DFT results

According to r2SCAN, the (110) surface of Ag4(SO4)Te in P213 has a surface formation energy of 0.47 J/m^2. At the r2SCAN level, MgNi5B2 in Immm shows a cell volume per atom of 10.4 Å^3/atom. At the r2SCAN+rVV10 level, the (2-1-12) surface of BaGeTeO6 in P312 shows a surface formation energy of 1.00 J/m^2. According to r2SCAN with the coupling to phonons, GaAl3 in Pm-3m has a γ (r2SCAN, with SOC correction if any) of 5.37 mJ/(mol K²). At the the Boltzmann equation for a metal (r2SCAN, scaled by Ziman's formula, with PBEsol's spin-orbit correction) level, ScHf2N2 in Immm shows an electrical resistivity due to phonon scattering at 77 K in the Ziman approximation, using r2SCAN with any correction for spin-orbit interaction of 4.06 uOhm cm. At the Meep, on r2SCAN level, SrZn4Ge2 in Cmmm shows a wire-grid polarizer extinction ratio at 193 nm of 5.5 dB and a TM transmittance of the wire-grid polarizer at 193 nm of 27 %. At the HSE06 level, CaFe2O4-type SrIn2O4 shows a theoretical smallest direct gap of 3.52 eV. When it is measured, the band gap is 3.67 eV (orthorhombic, powder, diffuse reflectance). According to r2SCAN, SrInBi2 in P4/mmm has a width of the hyperbolic energy window of 0.00 eV, a C* value in CIELAB colour space of 2, a L* of 88, an a* value of 1, a CIELAB b* of 2 and a lowest of the three principal plasma energies of 4.20 eV.